| Compound | Symmetry | System | lab value | Functional | Remark | Calculated Eg [eV] |
|---|---|---|---|---|---|---|
| α-calcium pentafluoroaluminate | - | sheared by +4.5% between the [001] and [010] axes | - | PBE0@PBE | - | 10.17 |
| M'-yttrium orthotantalate | - | (100) biaxial strain, ε = +0.5% | YTaO4 (P2/c): optical gap = 5.1 eV (at an unstated temperature, from absorption and luminescence, on a powder) | HSE06@PBE | - | 5.94 |
| In2VPO8 | Amm2 | +2.4% biaxial strain in the (001) plane | - | rev-vdW-DF2 | - | 2.39 |
| Ga2PAs | P3m1 | P3m1 order with 33% unlike pairs | GaP0.5As0.5 (alloy, F-43m): band gap = 2.05 eV | PBE0@PBE | - | 2.63 |
| 1T-vanadium(IV) sulfide | #164 | fixed TaS₂ cell | - | LDA+SOC | - | 0.00 |
| rock-salt NaCl | #225 | - | band gap = 8.5 eV | GW (G0W0 from PBE) | - | 8.18 |
| Ru5Pt3Ni2 | P2/m | - | - | r²SCAN | - | 0.00 |
| Sn2SiGeO8 | P1 | - | - | PBE0 | - | 5.04 |
| TiMn2NbO8 | Cmmm | on the lattice of TiV2NbO8 | - | HSEsol | - | 0.00 |
| CoNiAl2 | P4/mmm | at 3 GPa | - | rSCAN | - | 0.00 |
| TiSiC2 | P63mc | on the lattice of TaSiC2 | - | PBEsol | - | 0.65 |
| PdS₂ (palladium disulfide) | #61 | -1% [001] uniaxial strain | unstrained PdS2 (Pbca): band gap = 0.8 eV (powder, upper end of quoted experimental range 0.7-0.8 eV) | PBE+D3(BJ) | - | 0.00 |
| SrSc₂ZrO₆ | #123 | 3 GPa | - | PBEsol | - | 1.41 |
| GeS (germanium(II) sulfide) | #160 | - | GeS (phase not stated): band gap = 1.65 eV (indirect, bulk) | MS2 | - | 0.47 |
| HfZrO₄ (hafnium zirconate) | #115 | - | - | PBE | - | 4.35 |
| BaCaZr2O6 | P4/mmm | - | - | HSE06@PBE | - | 5.13 |
| MgZn₃Te₄ | #8 | - | MgZn3Te4 (alloy, F-43m): band gap = 2.4 eV (UV-vis-NIR transmittance) | PBE | - | 1.17 |
| CsAsBr4 | Cmmm | on the lattice of CsAsI4 | - | HSE06@PBE | - | 2.20 |
| Pb₄CdS₄Se | #8 | - | - | WC | - | 0.57 |
| HfSiS | #129 | - | band gap = 0 eV (PbFCl-type tetragonal, metallic, no gap) | optB88-vdW | - | 0.00 |
| SnSSe | #12 | -0.5% [010] uniaxial strain | SnSSe (alloy, P-3m1): band gap = 1.59 eV (nanostructure, diffuse reflectance) | PBE0@PBE | - | 2.03 |
| AgCu₄NiSn₂ | #38 | (100) biaxial strain, ε = +1% | - | PBEsol | - | 0.00 |
| TiSn₃S₇Se | #156 | - | - | HSE06 | - | 0.90 |
| Sn₃Si₅ | #160 | (0001) biaxial strain, ε = -2% | - | PBE | doubtful: the gap is so narrow that the bands may be crossed or inverted | 0.04 |
| Mg₄Hf₂SnSiN₈ | #1 | - | - | PBE | - | 2.32 |
| Zn₄SSe₂Te | #25 | - | - | PBE0@PBE | - | 2.78 |
| zinc-blende CdTe | F-43m | - | band gap = 1.49 eV (zincblende, 298 K, direct) | PBE | - | 0.58 |
| TaNb₃P₄ | #25 | - | - | PBE0 | - | 0.00 |
| Ti₃VO₈ | #115 | +3% [001] uniaxial strain | - | PBEsol | - | 0.00 |
| Cd₅S₃SeTe | #44 | 6 GPa | - | PBE | - | 0.67 |
| CdPbSSe | #160 | (0001) biaxial strain, ε = -0.8% | - | r²SCAN | - | 0.86 |
| SnGeO₄ | #65 | - | - | HSE06 | - | 2.36 |